{"formula": "tetragonal Nb2O5", "sg": "I4/mmm", "case": "under 1.5 GPa", "xc": "HSE06@PBE", "theoretical E_g^dir [eV]": 2.919, "measured": "Nb2O5 (orthorhombic T-phase, Pbam) at ambient pressure: band gap 3.42 eV (powder, UV-vis spectroscopy)"}
{"formula": "tetragonal Ge5SiN8", "sg": "I-4", "xc": "DFT-PBEsol", "remark": "doubtful", "hole conductivity effective mass (directional harmonic mean) [m_0]": 1.427}
{"formula": "PbSrZr2O6", "sg": "Amm2", "xc": "HSE06@PBE", "theoretical VBM–CBM gap [eV]": 4.99}
{"formula": "rhombohedral SrSi2", "sg": "R-3m", "xc": "MACE-MPA-0 (machine-learned potential)", "remark": "without LO-TO splitting", "highest-frequency Γ mode without LO–TO splitting [cm⁻¹]": 380}